With Boltzmann equation in r2SCAN+U, we obtain for LiFe2Rh3O8 [P4332] (temperature: 300, grain: 50) a mean relative phonon linewidth at 300 K (BTE, r2SCAN+U) of 1.15 % and a relative contribution of phonon coherences to the lattice thermal conductivity at 300 K (BTE, r2SCAN+U) of 1.77 %. With DFT (r2SCAN), we obtain for calcite-type ScBO3 [R-3c, no. 167] (temperature: 300) a lattice thermal conductivity along the most conductive direction at 300 K (BTE, r2SCAN) of 18.35 W/m-K, a κ_L (avg., isotopically pure, 300 K, r2SCAN-BTE) of 18.14 W/m-K, a four-phonon (4ph) share of scattering among the phonons responsible for heat transport at 300 K from the Peierls–Boltzmann equation in r2SCAN of 4.6 %, a cutoff MFP giving half of the total lattice thermal conductivity at 300 K by the BTE with the r2SCAN meta-GGA of 32.6 nm, a κ_ph,a (300 K, r2SCAN BTE) of 18.35 W/m-K and a BTE-calculated b-direction phonon thermal conductivity κ_ph at 300 K in r2SCAN of 18.35 W/m-K. When it is measured, the thermal conductivity is 23 W/(m K) (along c, 300 K, absolute steady-state longitudinal heat flow). With hybrid DFT (HSE06), we obtain for orthorhombic LaMnO3 a net magnetic moment μ of 0.00 μB per atom. Calculations on AuOCl [R-3, no. 148] with DFT (r2SCAN) yield a bulk modulus K of 54 GPa. With DFT (r2SCAN), we obtain for AlB2-type CaSi2(11-22) a work function Φ of 3.74 eV. With DFT (r2SCAN), we obtain for Ti7N8 [Fm-3m, no. 225] a lowest principal plasma energy of 5.36 eV, a middle principal plasma frequency normalised by the highest of 1, an integrated solar absorptance A_sol of an optically flat surface of 47 %, a visible light transmittance of a film 200 nm thick of 0.00 %, a LSPR quality factor −ε′/ε″ (λ = 555 nm) of 0.00 and a reflectance R at λ = 555 nm of 30 %. Calculations on Mg3VO4 [I4/mmm, no. 139] (temperature: 300) with r2SCAN+U yield a r2SCAN+U BTE 4ph share of heat-carrying phonon scattering at T = 300 K of 7.1 % and a MFP above which phonons contribute half of κ_L at 300 K from the Boltzmann transport equation with r²SCAN+U of 91.5 nm. Calculations on the (001) surface of SiF4 [I4/mmm] with r2SCAN+rVV10 yield an IP of 10.93 eV. Calculations on Be6SnTe8(111) [P-42m, no. 111] with r2SCAN+rVV10 (remark: may be polar) yield a γ_surf of 0.59 J/m2. Calculations on La6Ni3Pd3P16S [P-43n] with DFT (r2SCAN) yield a G-modulus of 59 GPa and a Young's modulus of 150 GPa. Calculations on Ba2OTe [P4/nmm] with Meep, on r2SCAN+rVV10 with the gap of HSE06 yield a 193 nm extinction ratio as a wire-grid polarizer of 29.5 dB and an optical transmission through the wire-grid polarizer (WGP) at 193 nm of 27 %. With DFT (r2SCAN), we obtain for CuAgP4 [Pc, no. 7] a ρ of 4.63 g/cc, an energy above the lowest-energy combination of other phases of 46 meV per atom and an energy of cohesion of 3.46 eV per atom. With DFT (r2SCAN), we obtain for MgNiAl2 [Cmcm, no. 63] a fraction of the positive contribution to thermal expansion canceled by modes with negative Grüneisen parameters at 300 K (r2SCAN) of 0.00 % and a mean linear thermal expansion coefficient at 300 K within the full quasi-harmonic approximation (r2SCAN) of 14.2 10⁻⁶/K. Calculations on Mo3C2 [C2/m] with linear response in r2SCAN yield an electron-phonon coupling constant of 1.35. With phonons alone in r2SCAN, at 300 K, we obtain for HoNiC2 [Amm2, no. 38] an electron mean free path λ at 300 K (r2SCAN) of 4.2 nm. With DFT-PBEsol, we obtain for BeGaAlTiO6 [Cm] a cell volume per atom of 9.2 Å3/atom. Calculations on Ag2Au(013) [Immm, no. 71] with DFT (r2SCAN) yield a work function Φ of 4.59 eV. With DD-r2SCANH with spin-orbit coupling, we obtain for CsTl3Sn4S6 [R3, no. 146] a DD-r2SCANH minimum direct gap minus fundamental gap of 0.01 eV. Calculations on Mo2TcSi [P4_2/mmc, no. 131] (spin-orbit: if heavy) with isotropic Eliashberg theory in r2SCAN yield a superconducting critical temperature T_c from the isotropic Eliashberg equations of 3.4 K. Calculations on La2Be2O5 [C2/c] with DFT (r2SCAN) yield a G-modulus of 82 GPa and a Young's modulus of 210 GPa. With DFT-PBEsol, we obtain for BaPtSi2P(110) [I4mm, no. 107] a work function Φ of 3.53 eV. With hybrid DFT (HSE06), we obtain for ZrNb2WO4(AsO4)4 [P4, no. 75] (carriers: holes) a smallest principal hole effective mass (HSE06) of 0.20 m₀, an assured HSE06 hole DOS effective mass of 3.40 m₀, a N_v*K* for holes (HSE06) of 20.2, an assured hole Fermi surface complexity factor (HSE06) of 13.7 and a minimum vertical separation between the two highest valence bands near the VBM (HSE06) of 0.30 eV. With hybrid DFT (HSE06), we obtain for LiAl2TaN4 [Pmn2_1, no. 31] a calculated E_gap of 4.61 eV. Calculations on CdAlSbTe [R3m, no. 160] with phonons at Γ and the response to a field (r2SCAN+rVV10) yield a static dielectric constant used in AMSET of 11.2 and a polar phonon effective energy ħω_eff of 23 meV. Calculations on CsW3Br3Cl4 [R3, no. 146] with an optimally tuned hybrid (PBE-based, with a spin-orbit correction) yield a calculated E_g,dir − E_g,fund (OT hybrid functional) of 0.00 eV. Calculations on CoNi6Cu [P4/mmm, no. 123] with DFT (r2SCAN) (remark: the magnetic order is undecided) yield a net magnetic moment μ of 0.00 μB per atom. Calculations on AlS [R3m, no. 160] with HSE06+D3 yield a net magnetic moment μ of 0.00 μB per atom. With DFT (r2SCAN), we obtain for CuZn [P2_13, no. 198] a G-modulus of 7 GPa and a Young's modulus of 20 GPa. In experiments on CuZn (Pm-3m), the shear modulus is 36.9 GPa (298 K, Hill average of single-crystal elastic constants, ultrasonic). In experiments on CuZn (bcc), the Young's modulus is 98.067 GPa (polycrystal). With harmonic phonons in HSE06 (as a correction to r2SCAN's, with PBEsol+U's Born charges), we obtain for V2P2O7 [C2/m] (element: V) a lowest HSE06 optical phonon frequency at Γ (negative if imaginary) of 120 cm-1, a HSE06 hybrid-functional frequency of the top Gamma-point mode excluding the LO shift of 1175 cm-1, a HSE06-calculated lowest vibrational frequency among modes that double the unit cell (negative for an unstable mode) of -14 cm-1 and a highest HSE06 phonon frequency of 1254 cm-1. With DFT (r2SCAN), we obtain for Ac3Os [Fddd, no. 70] a largest local moment of 0.02 μ_B, a spontaneous magnetization of 0.02 T and an abs(P(E_F)) of 4 %. Calculations on Ti2Mo2C3 [C2/m, no. 12] (spin-orbit: if heavy) with anisotropic Eliashberg theory in r2SCAN yield a superconducting transition temperature from anisotropic Eliashberg theory in r2SCAN, including any correction for spin-orbit coupling of 0.2 K. With DFT (r2SCAN), we obtain for Cu12MgAl3S15Cl [R3m] a cell volume per atom of 18.2 Å3/atom.